DFT results

CoPt₅Ge₅ in #11 by GGA-PBE → magnetic moment 0.0 Bohr magnetons per atom
hcp Cu, +3% equibiaxial strain in (112̄0) by WC → DOS near E_F (about ±0.2 eV) 0.324 states/eV per atom, average v_F 9.743 10⁵ m/s
CrPd₃Co₂O₆ in #12, -0.75% equibiaxial strain in (001) by PET-OMat-S (machine-learned potential) → energy relative to the unstrained structure 1.130 meV per atom, average of the two in-plane principal stresses (tension taken as positive) -2.259 GPa
trigonal Se in #154, +2% biaxial strain in (112̄0), no Poisson relaxation by PBE+D3(BJ) → energy relative to the unstrained structure 5.161 meV per atom, average of the two in-plane principal stresses (tension taken as positive) 1.699 GPa
Ti₂Sn₃O₁₀ in #65 by GGA-PBEsol (remark: doubtful: it includes the strain energy of another functional's geometry) → E_f -2.3 eV per atom
Cu₃TeS₃Cl in #160, +3% equibiaxial strain in (0001) by WC → effective mass of electrons 0.32 m_0
Cs3ZnBr5 in I4/mcm by r²SCAN → atomic volume 40 A^3/atom
WCoGe in #189, constrained to the WPdGe lattice by GGA-PBE → DOS near E_F (about ±0.2 eV) 0.948 states/eV per atom, electron spin polarization in an energy window around E_F -24.61 %, largest local spin magnetic moment μ_spin 0.989 μ_B
Sc2GaAlN4 in C2/m by LDA → E_f -1.7 eV per atom
Cd2SSe in C2/m, +0.75% biaxial strain in the (100) plane by GGA-PBE → unit cell dimension a 13.13 angstrom, b lattice parameter 3.996 angstrom, unit cell dimension c 6.982 angstrom, density ρ 6.201 g cm⁻³, mean nearest-neighbour (NN) spacing 2.683 angstrom, shortest center-to-vertex distance in the Cd coordination polyhedron 2.677 angstrom
Ge2Si3 in Cm, at 1 GPa by HSE → computed E_g (direct) 1.502 eV
RuAg in #194 by GGA-PBEsol → DOS near E_F (about ±0.2 eV) 1.462 states/eV per atom, average v_F 3.110 10⁵ m/s
tetragonal BaTiO₃, pressurized to 7.5 GPa by rigid-ion Morse (force field) (remark: doubtful) → atomic volume 12 A^3/atom; vs observed: BaTiO3 (P4mm) at ambient pressure: volume = 12.86 Å³/atom (diffraction)
ordered AlAs₀.₅Sb₀.₅ in #115, -1% axial strain in the [110] direction by GW (G₀W₀@PBE) → computed energy band gap 1.2 eV
K₂TaSbO₆ in #123 by r²SCAN → unit cell dimension a 3.985 angstrom, unit cell dimension c 7.935 angstrom, density ρ 6.285 g cm⁻³, mean nearest-neighbour (NN) spacing 2.150 angstrom, shortest center-to-vertex distance in the O coordination polyhedron 1.978 angstrom, maximum first-shell O–neighbour separation r_max 1.992 angstrom
TaP in I41md, +2.25% shear strain between [100] and [001] by GGA-PBEsol (remark: without LO-TO splitting) → highest optical phonon frequency at Γ 411 cm^-1; vs observed: unstrained TaP (I41md): highest zone-centre phonon = 411 cm⁻¹ (single crystal, Raman at room temperature)